Simulation summary

| formula | symmetry | system | functional | remark | result | lab value |
|---|---|---|---|---|---|---|
| BaLaPr$_{2}$Ni$_{4}$ | P2$_{1}$/m, monoclinic | no spin | r²SCAN | - | density 6.75 g/cm^3; Fermi-level density of states 0.713 per eV per atom | - |
| HfO(TeO$_{3}$) | P2$_{1}$/c, monoclinic | (100) surface | HSE06, with the vacuum from r2SCAN+rVV10 | - | HSE06-calculated ionization energy (IE) 6.42 eV; hybrid-functional (HSE06) electron affinity at the most stable facet 1.41 eV | - |
| Tm$_{5}$Pd$_{2}$Pb | I4/mcm, tetragonal | - | r²SCAN | 4f moments left out | net magnetic moment μ 0.0 Bohr magnetons per atom | - |
| yttrium monohydride(112) surface | P4$_{2}$/mmc, tetragonal | - | r2SCAN+rVV10 | - | vacuum work function 2.8 eV | - |
| Co$_{2}$Ni$_{3}$Al$_{4}$ | I4/mmm, tetragonal | - | r²SCAN | the magnetic order is undecided | net magnetic moment μ 0.3 Bohr magnetons per atom | - |
| Pt/Pd/Re(0001), 150 °C | - | - | VASP (RPBE) | - | lowest exchange energy E$_{ex}$ with the second layer -0.10 eV; desorption T 388 K; Θ_CO 0.25 ML | - |
| SiO2: α-quartz with 1 B and 2 N added, and 1 O and 1 Si removed, structure c74516 | - | - | r²SCAN | - | energy referenced to the starting point -2.42 eV | - |
| Cs$_{2}$PdBr$_{4}$F$_{2}$(310) surface | I4/mmm, tetragonal | - | r2SCAN+rVV10 | - | surface energy γ 0.3 J/m² | - |
| KAlGe(001) surface | P4/nmm, tetragonal | - | r²SCAN | - | vacuum work function 1.4 eV | - |
| La$_{3}$Cu$_{4}$Ge$_{4}$ | Immm, orthorhombic | - | PBEsol | - | net magnetic moment μ 0.0 Bohr magnetons per atom | - |
| YPd2Cu2Ag | Imm2 | (110) surface | r²SCAN | - | surface energy γ 1.6 J/m² | - |
| 0.11% Zr-doped Cu with 120 nm grains and Σ5(100) twist GBs | - | - | PBE activation and segregation energies in a Korhonen-type stress, solute and void model | - | log₁₀(τ/h) 3.51 | - |
| ZrSiO4 | I41/amd | - | HSE06 | - | calculated electronic band gap 6.5 eV | band gap 7.1 eV (estimate from synchrotron-excited luminescence spectra) |
| 10^20 cm⁻³ B-doped silicon grown at a temperature of 1200 °C | - | - | VASP (PBEsol) | - | log10 of the hole concentration in cm⁻³ 20.00; base-10 logarithm of the compensating charge per cubic centimeter 13.26; dopant supersaturation -0.0857 eV | - |
| Sn in the Cu matrix at −1.5 GPa and a temperature of 370 °C | - | - | PBEsol | positive pressure is hydrostatic tension | solute-vacancy binding energy E$_{b}$ 0.377 eV; effective attempt frequency 3.15 THz | - |
| ErTcSi | Pnma | - | r²SCAN | 4f moments left out | net magnetic moment μ 0.0 Bohr magnetons per atom | - |
| LaY2Pt | Pnma | - | r²SCAN | - | density 7.15 g/cm^3; ΔE vs. competing phases 23 meV per atom; E$_{coh}$ per atom 5.19 eV atom⁻¹; Fermi-level density of states 0.80 per eV per atom | - |
| positive charge carrier (hole) in MgO subjected to +1% and −1% strains | - | - | Our DFT code (PBEsol with a tuned U) | - | self-localisation energy 0.298 eV; migration energy E$_{m}$ 0.404 eV | - |
| TlRhSe$_{2}$ | R$\bar{3}$m, rhombohedral | - | r²SCAN | - | cell volume per atom 23 Å3/atom | - |
| ScZrP$_{2}$ | R$\bar{3}$m, rhombohedral | - | r²SCAN | - | E$_{f}$ -1.6 eV atom⁻¹ | - |
| TiN on 2.1 nm HfO2 and 0.4 nm SiO2, cap plane with 2 Al and 1 Zr, oxygen plane with 3 vacant, contact plane with 4 vacant | - | - | drift-diffusion with the PBEsol/HSE06 barrier | - | gate threshold voltage 1.01 V; channel carrier density n$_{s}$ 9.57e-06 10¹²/cm² | - |
| CuBr with 10% CuI, doped with 10^17.9 cm⁻³ Li, grown at 200 °C with anion share 0.95 | - | - | HSE (33% exact exchange) with PBEsol spin-orbit and vibrational edge shifts | - | E$_{A}$ − E$_{V}$ 0.229 eV | - |
| PaPt2In | Fm-3m | - | r²SCAN | - | E$_{f}$ -0.9 eV atom⁻¹ | - |
| fluorite-type scandium dihydride(111) surface | Fm$\bar{3}$m, cubic | - | r2SCAN+rVV10 | - | vacuum work function 3.4 eV | - |